PBEsol gives Tl2WF6 (P-3m1) a calculated band gap of 0.00 eV.
In the lab, unstrained CrB2 (P6/mmm) shows a band gap of 0 eV (a metal, no gap). BEEF-vdW gives AlB2-type chromium diboride (P6/mmm) (under biaxial strain of +3% in the (0001) plane) a calculated band gap of 0.00 eV.